Benchmark for Tl3BS3 (P21/m)

Volume: calculated: DFT (r2SCAN) 26.02 Å³/atom; r2SCAN+rVV10 24.69 Å³/atom; DFT (PBE) 28.06 Å³/atom; the RPA on the volume (on r2SCAN's orbitals) 24.87 Å³/atom | expt.: 24.98 Å³/atom (diffraction)